Task: estimate the r²SCAN result for Sc₂ZrS₅ in C2/m.
Answer: atomic volume 23 Å^3/atom

Q: What does r²SCAN+rVV10 give for MnZnP in P4/nmm?
A: The atomic volume is 14 Å^3/atom.

Q: What does HSE06+D3 give for Tl₂Hg₃Se₃S in Cc?
A: The atomic volume is 26 Å^3/atom.

Q: What does r²SCAN give for post-perovskite CaRhO₃?
A: The atomic volume is 11 Å^3/atom.

Q: What does r²SCAN+U give for CoNbF₆ in P1̄?
A: The atomic volume is 14 Å^3/atom.

Q: What does PBE give for Ba₂LuUO₆ in P2₁/c?
A: The atomic volume is 16 Å^3/atom.

Task: estimate the r²SCAN+rVV10 result for RbAgAl2Se4 in P2.
Answer: atomic volume 30 Å^3/atom

Task: estimate the r²SCAN result for V₃Mn₆AlSi₂ in Immm.
Answer: atomic volume 13 Å^3/atom

Q: What does r²SCAN+rVV10 give for vacancy-ordered double perovskite Cs₂SnI₆?
A: The atomic volume is 44 Å^3/atom.
In the lab, Cs2SnI6 (Fm-3m) shows a volume of 43.67 Å³/atom (293 K, diffraction).

Task: estimate the r²SCAN+rVV10 result for NaCu2VSe4 in P1.
Answer: atomic volume 23 Å^3/atom

Q: What does r²SCAN give for Li₂MnReO₆ in R3?
A: The atomic volume is 10 Å^3/atom.

Task: estimate the r²SCAN result for Mn₂PdH₂ in I4/mmm.
Answer: atomic volume 10 Å^3/atom

Q: What does r²SCAN give for Sr₂HfGeO₆ in Fm3̄m?
A: The atomic volume is 12 Å^3/atom.

Q: What does r²SCAN+U give for CrGeNbO₆ in P4₂nm?
A: The atomic volume is 10 Å^3/atom.

Q: What does r²SCAN+rVV10 give for ordered Sn₀.₅Si₀.₅S₂ in I4̄?
A: The atomic volume is 24 Å^3/atom.

Task: estimate the r²SCAN result for Ac₂AgHg in Fm3̄m.
Answer: atomic volume 32 Å^3/atom